DFT results

CsTlPb in Cm was studied in DFT-r2SCAN, where its shear elastic modulus equals 7 GPa and its elastic modulus equals 18 GPa.

Within DFT-r2SCAN, thallium pentaphosphide in No. 26 is found to have a D_calc of 4.18 g/cm3, a ΔE vs. competing phases of -15 meV per atom and a cohesive energy per atom of 3.23 eV per atom.

cotunnite-type titanium(IV) oxide was studied in DFT-r2SCAN, where its volume equals 8.5 Å³ per atom. Measurements on TiO2 (P42/mnm) find a volume of 10.39 Å³/atom (300 K, diffraction).

Rb2AgNbSe4 in Fddd was studied in DFT-r2SCAN, where its magnetic moment equals 0.00 μ_B/atom.